Calculated properties

Formula & Space group & Case & experiment & Functional & Remark & Result \\
\hline
Sr2YMn3O8 & P4/mmm & - & - & r2SCAN+U & metallic, and in good metals electrons carry most of the heat & K/G 1.83; longitudinal acoustic velocity 6.78 km/s; shear wave velocity 3.81 km/s; mean acoustic wave velocity 4.24 km/s; Debye temperature TD 548 K; amorphous limit of the lattice thermal conductivity 1.5 W/(m K) \\
Np(PO4)F & C2/m & - & - & r²SCAN & - & energy above hull (E_hull) 0.0 meV per atom; cohesive energy (E_coh) 6.02 eV/atom; ρ_calc 5.93 g/cm³; formation energy per atom including spin-orbit coupling -3.160 eV/atom \\
La2YSbO7 & Imma & 121Sb Mössbauer effect & - & r²SCAN & - & δIS (Sb, rel. to InSb) 7.98 mm/s; Sb quadrupole coupling constant -4.79 mm/s; Vzz at the Sb nucleus 10.9 ×10²¹ V/m²; ηQ(Sb) 0.33 \\
YBiO3 & R3c & - & YBiO3 (defective fluorite-type cubic, Fm-3m): smallest direct gap 3.6 eV (film, spectroscopic ellipsometry and optical transmission) & r2SCAN+SOC & - & Eg (r2SCAN+SOC) 3.13 eV \\
Pr2(C2O4)3·6H2O & P-1 & - & - & r2SCAN+rVV10 & - & elastic stiffness C44 28.5 GPa; elastic stiffness C55 17.4 GPa; elastic stiffness C66 9.2 GPa; elastic stiffness C14 10.0 GPa; elastic stiffness C15 -12.1 GPa; elastic stiffness C16 9.9 GPa \\
Ba5Ga6F2 & P-3c1 & - & - & r²SCAN & - & effective mass of electrons 1.40 mₑ \\
CoZn & P4/nmm & - & - & r²SCAN & - & smallest cobalt–cobalt separation d_min 2.35 Å; nearest-neighbour Co–Zn distance 2.54 Å \\
Zr5ZnSb2 & I4/mcm & - & - & r²SCAN & - & interband contribution to ε2 at 0.5 eV 70; interband contribution to ε2 at 0.75 eV 46; interband contribution to ε2 at 1 eV 37; interband contribution to ε2 at 1.25 eV 33; interband contribution to ε2 at 1.5 eV 24; interband contribution to ε2 at 2 eV 13 \\
Tl3PmSe3 & P21/m & - & - & r2SCAN+rVV10 & 4f levels left out & calculated band gap 1.2 eV \\
BaPd2InAl & P4/nmm & - & - & r²SCAN & - & interband contribution to ε2 at 3 eV 5.4; interband contribution to ε2 at 5 eV 4.7 \\
Mg2ZnGa5 & Pbam & - & - & r²SCAN & - & nearest-neighbour Zn–Ga distance 2.84 Å; nearest-neighbour Mg–Ga distance 2.87 Å \\
BaPrCuTe3 & Cmcm & - & - & r2SCAN+rVV10 & - & electron effective mass for density of states calculations 0.58 mₑ; conduction band effective density of states Nc at 300 K 1.1e+19 cm⁻³; ΔE to next CB 0.35 eV; hole effective mass 0.55 mₑ; density-of-states mass md* for holes 0.69 mₑ; effective density of states in the valence band at 300 K 1.4e+19 cm⁻³ \\
Ta5GeSi2 & I4/mcm & - & - & r²SCAN & - & mean interband ε″ (800–2500 nm) 38 \\
C5H6N2O4 & P-1 & - & - & r2SCAN+rVV10 shifted to the HSE06 gap & - & direct absorption edge (α = 1 μm⁻¹) 5.74 eV; calculated optical absorption onset relative to Eg 0.85 eV; direct absorption edge (α = 10 μm⁻¹) 6.14 eV; optical absorption coefficient for vertical transitions at a wavelength of 589 nm 0.00 per μm; theoretical maximum power conversion efficiency of a 0.5 μm thick solar cell from direct absorption 0.0 % \\
ZrTiCo4 & F-43m & - & - & r²SCAN & - & modulus of rigidity (G) 75.5 GPa; Young's modulus 197 GPa; Poisson ratio 0.31; ρ_calc 7.83 g/cm³; bulk modulus 170 GPa; universal anisotropy factor AU 0.27 \\
Nb2CuSi2 & Immm & - & - & r²SCAN & - & bulk modulus B 198 GPa \\
Ca2PtScO6 & P21/c & - & - & r²SCAN & - & elastic stiffness C11 247 GPa; elastic stiffness C12 141 GPa; elastic stiffness C13 104 GPa; elastic stiffness C22 277 GPa; elastic stiffness C23 105 GPa; elastic stiffness C33 293 GPa \\
CoPuF6 & R-3 & - & - & r2SCAN+U & - & 3d orbital population per Co atom (occupied states) 7.1; VBM-referenced center of mass of the occupied Co 3d partial DOS -2.09 eV; 6d orbital population per Pu atom (occupied states) 1.1; VBM-referenced center of mass of the occupied Pu 6d partial DOS -4.52 eV; 5f orbital population per Pu atom (occupied states) 4.6; VBM-referenced center of mass of the occupied Pu 5f partial DOS -1.83 eV \\
Cs2PaUS6 & Fm-3m & - & - & r2SCAN+rVV10 & - & formation energy -1.8 eV/atom \\
TiNb4Mo3 & Pmmm & - & - & r²SCAN & - & D(EF) 0.94 per eV per atom \\
LaNi2Pt & R-3m & - & - & r²SCAN & - & mean atoms-in-molecules (AIM) charge on La 1.54 e; mean atoms-in-molecules (AIM) charge on Ni -0.22 e; mean atoms-in-molecules (AIM) charge on Pt -1.10 e \\
Y6SnAs2Te3 & C2/m & - & - & r2SCAN+rVV10 & - & Drude plasma frequency 3.51 eV; r.m.s. Fermi speed 6.23 ×10⁵ m/s; ρ·λ 26.3 ×10⁻¹⁶ Ω m²; smallest intraband plasma frequency 2.94 eV; Drude plasma energy (maximum over directions) 3.82 eV; resistivity × MFP along the best axis 21.6 ×10⁻¹⁶ Ω m² \\
Tl2NiPtO6 & C2/m & - & - & r2SCAN+U & - & nearest-neighbour Pt–O distance 1.99 Å; nearest-neighbour Ni–O distance 2.02 Å; nearest-neighbour Tl–O distance 2.14 Å \\
FePt2Ag & R-3m & - & - & r²SCAN & - & Drude plasma frequency 6.87 eV; r.m.s. Fermi speed 7.03 ×10⁵ m/s; ρ·λ 8.15 ×10⁻¹⁶ Ω m²; smallest intraband plasma frequency 5.22 eV; Drude plasma energy (maximum over directions) 7.56 eV; resistivity × MFP along the best axis 6.62 ×10⁻¹⁶ Ω m² \\